compound  space group  case  theory  V/N [A^3/atom]  measured
ordered SnS1.75Se0.25  R3m, rhombohedral  -  PET-MAD-S 1.6 (machine-learned potential)  24.0  -
IrHf2NbO8  Cmm2, orthorhombic  -  LDA  11.6  -
Ti3W3Al2C4  P3m1  -  GGA-PBEsol  12.0  -
AgAu2Sn  Pmm2, orthorhombic  uniaxial strain ε = +1.2% along [010]  GGA-PBEsol  18.4  -
NbOTe  Cmmm  -  GGA-PBEsol  18.2  -
Lu4ZrO4Se4  C2/m, monoclinic  -  GGA-PBEsol  18.5  -
dolomite (CaMgC2O6)  -  -  LDA+U  10.2  volume 10.69 Å³/atom (diffraction)
VMoN2  P3m1, trigonal  -  SevenNet-l3i5 (machine-learned potential)  9.6  -
Ta2W3Ge5Si5  Cm, monoclinic  uniaxial strain ε = -2.4% along [010]  PET-OMAD-S (machine-learned potential)  14.3  -
cubic barium calcium tungstate  -  (001)-plane biaxial strain: -0.8%  GGA-PBEsol  14.6  unstrained Ba2CaWO6 (I4/m): volume 14.81 Å³/atom (diffraction)
A15 Mo3Ir  -  -  PET-OMat-S (machine-learned potential)  15.5  -
HfSn2SiO8  Cmm2  -1.5% uniaxial strain along [010]  GGA-PBEsol  10.9  -
β-nickel diarsenide  -  uniaxial strain ε = +3.6% along [010]  GGA-PBEsol  16.3  unstrained NiAs2 (Pnnm): volume 16.29 Å³/atom (diffraction)
VWGe2Si2  P4/mmm, tetragonal  (001)-plane biaxial strain: -1%  SevenNet-0 (machine-learned potential)  13.9  -
hcp Al  P63/mmc  -  r²SCAN  16.0  Al (Fm-3m): volume 16.60 Å³/atom (diffraction)
ZrW2S6  P-3m1, trigonal  -  rev-vdW-DF2  19.0  -